Simulation summary

| compound | space group | system | method | remark | computed energy gap [eV] | experiment |
|---|---|---|---|---|---|---|
| NiTiF$_6$ | #225 | lattice parameters set to NiZrF$_6$ values | B3LYP | - | 5.46 | - |
| InGa$_2$N$_3$ | #156 | sheared by +2.25% between the [11$\bar{2}$0] and [0001] axes | PBEsol | - | 0.29 | - |
| IrAgCd$_4$Al$_2$ | #160 | at p = 5 GPa | PBEsol | - | 0.00 | - |
| Ti6Ni7Ga16 | Fm-3m | at 4.5 GPa | PBE | - | 0.00 | - |
| AsPN$_2$Cl$_4$ | #8 | - | HSE06@PBE | - | 4.32 | - |
| TiSnS$_3$Te | #156 | - | LDA | - | 0.00 | - |
| Zr$_7$C$_3$N$_4$ | #12 | (001) plane strained biaxially by +1.6%, remaining dimensions unchanged | PBE | - | 0.00 | - |
| OsGe | #198 | (111) in-plane biaxial strain of +0.8% | HSE06@PBE | - | 0.79 | - |
| La$_2$AgInSb$_4$ | #115 | - | r²SCAN | - | 0.00 | - |
| Ti$_3$Nb$_3$Al$_2$C$_4$ | #164 | (10$\bar{1}$0) in-plane biaxial strain of +3% | RPBE | - | 0.00 | - |
| SnSi$_7$C$_8$ | #6 | (001) in-plane biaxial strain of -1.5% | GFN1-xTB (tight binding) | - | 1.98 | - |
| ScGaN$_2$ | #115 | uniaxial strain ∥ [100]: +1.5% | PBEsol | - | 1.86 | - |
| HfZrNbN$_3$ | #107 | (110) in-plane biaxial strain of +1% | r²SCAN | - | 0.00 | - |
| β-K$_2$CO$_3$ | #15 | uniaxial strain ∥ [010]: +1.5% | HSE06@PBE | - | 5.89 | - |
| Cs$_2$Pb$_2$Br$_3$I$_3$ | #25 | - | PBEsol | - | 1.54 | Cs2Pb2Br3I3 (alloy, Pnma): band gap 2.17 eV (film, 295 K, optical absorption) |
| Au$_4$In$_7$Bi | #38 | (100) in-plane biaxial strain of +2.4% | r²SCAN | - | 0.00 | - |
| trigonal Te | #152 | - | revPBE+D3 | doubtful: the gap is so narrow that the bands may be crossed or inverted | 0.12 | band gap 0.33 eV |
| Sn$_3$Ge$_4$Si$_3$ | #8 | (11$\bar{2}$0) in-plane biaxial strain of +2% | revTPSS | - | 0.00 | - |
| TiSeTe | #156 | - | LDA (VWN) | - | 0.00 | - |
| InGaSSe | - | sheet, +2% uniaxial strain along a shortest lattice vector | HSE03 | - | 1.93 | - |
| YScAlN$_3$ | #156 | (10$\bar{1}$0) plane strained biaxially by -2.4%, remaining dimensions unchanged | mBJ | - | 1.10 | - |
| SiC | #160 | - | r²SCAN | - | 1.74 | SiC (4H, P63mc): band gap 3.3 eV |
| monoclinic HfO$_2$ | - | uniaxial strain ∥ [100]: +1.5% | HSE06@PBE | - | 5.75 | unstrained HfO2 (monoclinic, P21/c): band gap 5.8 eV |
| YIrC$_2$ | #38 | - | RPBE | - | 0.00 | - |